* GaBNAs (space group P-6m2), +1% biaxial strain in the (0001) plane, other dimensions held: rev-vdW-DF2 ΔE vs. the undeformed cell 4.472 meV per atom, average in-plane normal stress (+ tensile, − compressive) 4.704 GPa
* orthorhombic Cs2K3NaH4Br2 (space group Amm2): DFT (LDA) formation enthalpy -0.77 eV atom⁻¹
* monoclinic Cs2ScBiTe4 (space group P2/m): PET-MAD-S 1.6 (machine-learned potential) average volume per atom 38.8 A^3/atom
* fluorite-type PtSn2, +2% equibiaxial strain in (111), other strain components zero: PET-OMAD-S (machine-learned potential) (remark: without LO-TO splitting) highest phonon wavenumber at q = 0 (without LO–TO splitting) 132 cm⁻¹
* trigonal MoRuIrO6 (space group P3m1): DFT-HSE06 formation enthalpy -0.98 eV atom⁻¹
* Zr2PdNiZn2In2 (space group P-4m2): DFT-HSE06 (remark: without LO-TO splitting) highest phonon wavenumber at q = 0 (without LO–TO splitting) 225 cm⁻¹
* orthorhombic silica (space group Ama2): DFT-r2SCAN average volume per atom 15.1 A^3/atom; vs lab value: SiO2 (P3121): volume = 12.58 Å³/atom (diffraction)
* tetragonal La2PtAg (space group P4/mmm): DFT-PBEsol product of resistivity and electron mean free path, averaged over directions 9.006 10⁻¹⁶ Ω m², ρλ figure of merit for basal-plane transport 8.229 10⁻¹⁶ Ω m², bulk resistivity × MFP, c direction 11.11 10⁻¹⁶ Ω m², Poisson's ratio (Hill) 0.419, aggregate compressional wave velocity V_P 3.048 km/s, isotropic aggregate V_S 1.137 km/s
* CsTlCu2Br2Cl2 (space group C2): r2SCAN+SOC average volume per atom 32.9 A^3/atom
* tetragonal Ta3W2V (space group P4/mmm): DFT-r2SCAN ab-plane electron-phonon resistivity at room temperature 12.51 μΩ cm, phonon-limited resistivity along the c axis at room temperature 17.88 μΩ cm, λ_ep 0.653, electron mean free path at room temperature 5.182 nm
* orthorhombic SrPdMnSi2 (space group F222): optB86b-vdW density of states within about 0.4 eV of the Fermi energy 0.700 states/eV per atom, DOS spin polarization near E_F -5.30 %, largest local spin magnetic moment μ_spin 2.553 μB
* K2NaLiSe2 (space group P-4m2): DFT-PBEsol formation enthalpy -1.13 eV atom⁻¹
* Ag2GeS3 (space group Imm2): DFT-r2SCAN average volume per atom 22.2 A^3/atom; vs lab value: Ag2GeS3 (Cmc21): volume = 22.06 Å³/atom (diffraction)
* monoclinic Mg2SnS3O (space group Cm), strained +1.8% in shear between [001] and [010]: DFT-PBEsol ΔE vs. the undeformed cell 0.354 meV per atom, τ_shear 0.299 GPa
* monoclinic Ca2LaN2 (space group C2/m): DFT-PBEsol density of states within about 0.4 eV of the Fermi energy 0.229 states/eV per atom
* Sr2CuO3 (space group Immm), +2% biaxial strain in the (010) plane, other dimensions held: PET-OMAD-S (machine-learned potential) ΔE vs. the undeformed cell 8.075 meV per atom, average in-plane normal stress (+ tensile, − compressive) 4.296 GPa
* K2InF5 (space group P4/mmm): DFT-PBEsol m_e* 0.65 m_0
* triclinic WHfTiO6 (space group P1): PET-OMat-S (machine-learned potential) bulk elastic modulus 34 GPa
* cubic Cd6ZrO8 (space group Fm-3m): r2SCAN+D3(BJ) (remark: doubtful) static dielectric constant ε_0 15.6
* orthorhombic sodium ozonide (space group Imm2): DFT-HSE06 min. optical phonon freq. at Γ (imag. as negative) 169.3 cm⁻¹
* Gd2Cu2GeSn (space group P-6m2): SevenNet-l3i5 (machine-learned potential) average volume per atom 21.2 A^3/atom
* rhombohedral CdZn4S3Te2 (space group R3m), ε_biax = +1.5% in the (11-20) plane: Stillinger-Weber (force field) average volume per atom 24.7 A^3/atom
* hexagonal Ti3Ni2Au3 (space group P-62m): DFT-PBEsol elastic modulus C33 212.0 GPa, elastic modulus C44 58.95 GPa, Poisson's ratio (Hill) 0.333, aggregate compressional wave velocity V_P 4.670 km/s, isotropic aggregate V_S 2.338 km/s, Debye temperature Θ_D from the average sound velocity 317.3 K
* rhombohedral Y2Ru3Ni (space group R-3m), in the Sc2Ru3Ni lattice: DFT-r2SCAN density of states within about 0.2 eV of the Fermi energy 0.548 states/eV per atom, direction-averaged ω_p 3.681 eV, in-plane Drude plasma frequency 4.341 eV, intraband plasma frequency ω_p (E ∥ c) 1.724 eV, product of resistivity and electron mean free path, averaged over directions 17.38 10⁻¹⁶ Ω m², ρλ figure of merit for basal-plane transport 12.58 10⁻¹⁶ Ω m²
* tetragonal ScB3N4 (space group P-4m2), in the AlB3N4 lattice: DFT-HSE06 min. optical phonon freq. at Γ (imag. as negative) -56.58 cm⁻¹
* orthorhombic Ta5Fe (space group Cmmm): DFT-HSE06 average volume per atom 16.7 A^3/atom
* rock-salt InAs (space group Fm-3m), +2% biaxial strain in the (001) plane, other dimensions held: PET-OMat-S (machine-learned potential) (remark: without LO-TO splitting) highest phonon wavenumber at q = 0 (without LO–TO splitting) 99 cm⁻¹; vs lab value: unstrained InAs (zincblende, F-43m): highest zone-centre phonon = 217.4 cm⁻¹ (300 K, polarized micro-Raman)
* tetragonal Sc2Ga2AlAs5 (space group I-4m2): HISS theoretical minimum vertical band gap 1.871 eV, direction-averaged hole mass m_h (harmonic mean) 0.567 m_0
* trigonal BaLaPt2Zn2 (space group P-3m1): BLYP (remark: doubtful) density of states within about 0.2 eV of the Fermi energy 0.650 states/eV per atom
* hexagonal RbCsY2Se4 (space group P-6m2): DFT-PBEsol average volume per atom 30.4 A^3/atom
* monoclinic Mg4PtAu3Ga2 (space group C2): r2SCAN+rVV10 (remark: doubtful: it includes the strain energy of another functional's geometry) formation enthalpy -0.53 eV atom⁻¹
* GeSi7 (space group R3), on the lattice of SnSi7: DFT (LDA) density of states within about 0.2 eV of the Fermi energy 0.140 states/eV per atom